{"formula": "YV2Fe4Si6", "sg": "Cmcm", "xc": "DFT (PBE)", "V/N [Å³/atom]": 13.4}
{"formula": "aluminum antimonide (AlSb)", "sg": "F-43m", "case": "uniaxial strain ε = +3% along [001]", "xc": "SevenNet-0 (machine-learned potential)", "V/N [Å³/atom]": 30.5, "measured": "unstrained AlSb (F-43m): volume 28.86 Å³/atom (diffraction)"}
{"formula": "Ga4Al2SbPAs4", "sg": "C2", "case": "+2% isotropic strain within the (001) plane", "xc": "GFN1-xTB (tight binding)", "V/N [Å³/atom]": 24.2}
{"formula": "B4 zinc oxide", "xc": "PBE+D3(BJ)", "Hill-averaged shear modulus GH [GPa]": 39.37, "Hill-averaged Young's modulus [GPa]": 107.6, "c11 [GPa]": 188.3, "c12 [GPa]": 114.7, "c13 [GPa]": 94.31, "measured": "shear modulus 44.2 GPa, Young's modulus 120 GPa (303 K), C11 209.7 GPa (single crystal, 300 K), C12 121 GPa (wurtzite), C13 104 GPa (zincite, single crystal, 298 K)"}
{"formula": "CuAu-type copper indium diselenide", "case": "+3% [001] uniaxial strain, lateral dimensions fixed", "xc": "optB88-vdW", "remark": "without LO-TO splitting", "top zone-centre optical mode [1/cm]": 194, "measured": "unstrained CuInSe2 (I-42d): highest zone-centre phonon 212 cm⁻¹ (unpolarised far-infrared reflectivity)"}
{"formula": "AsAlO3", "sg": "R3m", "case": "under 3 GPa", "xc": "PBEsol+D3(BJ)", "orientationally averaged effective hole mass (harmonic average) [m_e]": 1.323}
{"formula": "w-BN", "sg": "P63mc", "case": "-2.4% uniaxial strain along [11-20]", "xc": "PBE0", "calculated smallest valence-to-conduction band gap at the same k-point [eV]": 10.52, "measured": "BN (hexagonal (layered), P63/mmc): smallest direct gap 6.42 eV (film, 300 K, photocurrent excitation spectroscopy)"}
{"formula": "MoNiGe4", "sg": "R-3m", "xc": "PET-OMat-S (machine-learned potential)", "c44 [GPa]": 56.03, "Poisson's ratio (Hill)": 0.373, "longitudinal wave velocity of the polycrystalline aggregate [km s⁻¹]": 4.617, "speed of sound (shear waves, polycrystal) [km s⁻¹]": 2.075, "Debye temperature from elastic constants [K]": 272.1}
{"formula": "TaNbCN", "sg": "P-6", "case": "uniaxial strain ε = +1% along [0001]", "xc": "DFT (PBE)", "lattice constant a [Å]": 5.268, "c lattice constant [Å]": 5.985, "density [g/cm3]": 10.39, "mean nearest-neighbour distance [Å]": 2.111, "minimum first-shell coordination distance d_min of C [Å]": 2.114, "d_max from C to its first coordination shell [Å]": 2.181}
{"formula": "InAl3As2P2", "sg": "C2", "xc": "DFT (PBEsol)", "orientationally averaged effective hole mass (harmonic average) [m_e]": 0.249}
{"formula": "NiAgIn2", "sg": "P2/m", "xc": "DFT (PBE)", "remark": "doubtful: it includes the strain energy of another functional's geometry", "formation energy [eV/atom]": -0.06}
{"formula": "NbFeC", "sg": "Pmma", "xc": "DFT (PBE)", "net spin moment [μ_B/atom]": 0.00}
{"formula": "MnFe3", "sg": "Cmmm", "xc": "r2SCAN meta-GGA", "average DOS within approximately ±0.2 eV of the Fermi level [states/eV per atom]": 0.646, "Fermi-surface average of vF [10⁵ m/s]": 3.713, "spin polarization near the Fermi level [%]": 34.19, "maximum site-projected spin moment [Bohr magnetons]": 2.519}
{"formula": "ZnIn2GeO6", "sg": "P-6m2", "xc": "DFT (PBEsol)", "V/N [Å³/atom]": 11.9}
{"formula": "fluorite-type copper dialuminide", "xc": "EAM (force field)", "c11 [GPa]": 121.6, "c12 [GPa]": 83.70, "c44 [GPa]": -6.82}
{"formula": "Ti2Ru4PtAl3", "sg": "R3m", "xc": "DFT-LDA", "V/N [Å³/atom]": 13.5}
{"formula": "delta-titanium nitride", "case": "-3.6% [111] uniaxial strain, lateral dimensions fixed", "xc": "GFN1-xTB (tight binding)", "energy relative to the unstrained structure [meV/atom]": 13.62, "stress along the uniaxial loading direction (positive for tension) [GPa]": -14.74}
{"formula": "W4S3Se5", "sg": "P3m1", "case": "uniaxial strain ε = +0.75% along [0001]", "xc": "GFN1-xTB (tight binding)", "electron band mass [m_e]": 0.76}
{"formula": "ideal β-cristobalite germanium dioxide", "sg": "Fd-3m", "xc": "HSE06 hybrid DFT", "calculated smallest valence-to-conduction band gap at the same k-point [eV]": 4.811, "measured": "GeO2 (rutile, P42/mnm): band gap 4.6 eV (single crystal, spectroscopic ellipsometry)"}
{"formula": "Ge3N4", "sg": "I-43d", "xc": "PBE0@PBE", "calculated smallest valence-to-conduction band gap at the same k-point [eV]": 3.748}
{"formula": "boron phosphide (BP)", "sg": "P-6m2", "case": "-1% isotropic strain within the (0001) plane", "xc": "GFN1-xTB (tight binding)", "remark": "without LO-TO splitting", "top zone-centre optical mode [1/cm]": 970, "measured": "unstrained BP (zinc blende, F-43m): highest zone-centre phonon 794 cm⁻¹ (300 K, Raman scattering)"}
{"formula": "WRe2SnTe8", "sg": "Pm", "case": "under 6 GPa", "xc": "PBE+D3(BJ)", "lattice constant a [Å]": 6.268, "length of lattice vector b [Å]": 3.324, "c lattice constant [Å]": 13.28, "density [g/cm3]": 10.24, "mean nearest-neighbour distance [Å]": 2.733, "minimum first-shell coordination distance d_min of Sn [Å]": 2.843}
{"formula": "Al4P2AsSb", "sg": "Pmm2", "xc": "SevenNet-l3i5 (machine-learned potential)", "bulk modulus K [GPa]": 66}
{"formula": "Mn2CuAgIn8", "sg": "P422", "xc": "DFT (PBE)", "average DOS within approximately ±0.4 eV of the Fermi level [states/eV per atom]": 0.500, "maximum site-projected spin moment [Bohr magnetons]": 3.144}